According to HSE06@PBE, Cd4SeS3 (P-43m) has a theoretical band gap of 1.84 eV.

According to HSE06, the (11-20) surface of Co2NiCu3 (P3m1) (6.2 Å film) has a density of states within about 0.2 eV of the Fermi level of 0.246 states/eV per atom, a spin polarisation near the Fermi level of -16.00 % and a largest spin moment on one atom of 2.150 μB.

At the r²SCAN level, the (010) surface of VW2GeSi5 (Fmm2) (13.6 Å film) shows a work function of 4.27 eV.

At the mBEEF level, the neutral point defect Mg_Pd (12-fold site) in GaPd₅Mg (P4/mmm) (vs. pure elements, 28 atoms/cell) (remark: doubtful: it includes the strain energy of another functional's geometry) shows a defect formation energy of -1.56 eV.

At the PBEsol level, the neutral point defect V_Al (site 2 of 2) in Al₂InN₃ (R3) (supercell size: 24 atoms) shows a net spin moment of the cell of 3 μB and a largest spin moment on one atom of 0.572 μB.

When undoped BiTaO4 (P-1) is measured, the band gap is 2.77 eV (powder, UV-visible diffuse reflectance). At the AM05 level, the point defect Mo_Bi (site 2 of 2) in triclinic bismuth tantalate (1/4 substitution) shows a theoretical widest gap near the Fermi level of 1.769 eV and a theoretical gap between filled and empty levels of 0.643 eV.

At the HSE06 level, LaLi₂NaP₂ (P-3m1) shows a theoretical widest gap near the Fermi level of 1.204 eV and a theoretical gap between filled and empty levels of 1.204 eV.

According to BEEF-vdW, Ta₅Ti₂ (I4/mmm) has a density of states within about 0.4 eV of the Fermi level of 1.593 states/eV per atom.

According to HSE06, Nb₄TaSr₂CO₈ (Fmm2) (middle dopant pair) has a density of states within about 0.4 eV of the Fermi level of 0.132 states/eV per atom.

At the HSE06 level, a neutral Cu interstitial in Cs2SbSnH (P-1) (30-atom cell) shows a theoretical widest gap near the Fermi level of 0.705 eV, a theoretical gap between filled and empty levels of 0.705 eV, a net spin moment of the cell of 1 μB and a largest spin moment on one atom of 0.263 μB.

According to optB88-vdW, Al₃CuNb₂ (P6₃/mmc) has an elastic constant C33 of 295.3 GPa, an elastic constant C44 of 95.96 GPa and a Poisson's ratio (Hill average) of 0.220.

At the r²SCAN level, the point defect Cd_Li (site 2 of 2) in PbCaLi₂Cl₆ (R3) (1/8 substitution) shows a theoretical widest gap near the Fermi level of 2.685 eV and a theoretical gap between filled and empty levels of 0.695 eV.